Calculated properties

formula & space group & system & theory & remark & result & expt. \\
\hline
Mn₈Ge & I4/mmm & - & DFT (LDA) & doubtful: it includes the strain energy of another functional's geometry & formation enthalpy -0.02 eV/atom & - \\
GeSi₆C₆Sn & R3m & - & DFT-PBEsol & - & formation enthalpy 0.14 eV/atom & - \\
InGa₂ & I4/mmm & - & DFT-PBEsol & - & formation enthalpy 0.04 eV/atom & - \\
GeSb2S4 & I-4m2 & - & DFT (LDA) & doubtful: it includes the strain energy of another functional's geometry & formation enthalpy -0.22 eV/atom & - \\
Ba₃GeO & Pm3̄m & using the Ba₃SnO cell parameters & LC-ωPBE & - & calculated direct gap Eg,dir 3.625 eV & Ba3GeO (Pnma): optical gap 0.58 eV (at an unstated temperature, by diffuse reflectance, on a polycrystal) \\
SnPbSi₄CGe₅ & R3 & (0001) biaxial strain, ε = +1.6% & DFT-r2SCAN & - & cell length a 6.845 Å; lattice constant c 19.49 Å; density ρ 5.123 g/cm^3; mean nearest-neighbour distance 2.280 Å; min. Sn–1NN distance 2.352 Å; longest Sn bond length in the first coordination shell 2.594 Å & - \\
In3Al2Sb3As2 & Cm & - & DFT-HSE06 & - & min. As–1NN distance 2.465 Å; longest As bond length in the first coordination shell 2.664 Å & - \\
Ti₂TaSi₃ & Cmmm & - & DFT-r2SCAN & - & density ρ 6.698 g/cm^3; mean nearest-neighbour distance 2.583 Å; cell length a 4.443 Å; b 10.73 Å; lattice constant c 3.753 Å; ⟨d⟩ from the Si site to its 12 NNs 2.784 Å & - \\
Zn3S2Se & P-4m2 & - & DFT-HSE06 & - & calculated electronic band gap 2.87 eV & - \\
C₆H₃F₃ & C2/c & under an applied pressure of 1.5 GPa & rVV10 & doubtful & reciprocal of the direction-averaged inverse hole effective mass 3.381 mₑ & - \\
Sr2Ca4SeTe5 & C2/m & -2% uniaxial strain along [010] & MS0 & - & calculated direct gap Eg,dir 2.770 eV & - \\
Rb₂PbSn₂Se₄ & C2/m & - & PET-OMat-S (machine-learned potential) & - & bulk modulus B 18 GPa & - \\
Cu₄In₄Se₇S & Imm2 & - & DFT-HSE06 & - & calculated electronic band gap 0.78 eV & - \\
RuNi₈ & I4/mmm & - & MACE-MPA-0 (machine-learned potential) & - & formation enthalpy 0.04 eV/atom & - \\
La₂Cu₂PbSn & P6̄m2 & - & DFT-r2SCAN & - & density of states within about 0.2 eV of the Fermi energy 0.259 states/eV per atom & - \\
Zr3TaGe2 & P-3m1 & - & PET-OMat-S (machine-learned potential) & - & lowest zone-centre optic mode frequency (negative when imaginary) 100.3 1/cm & - \\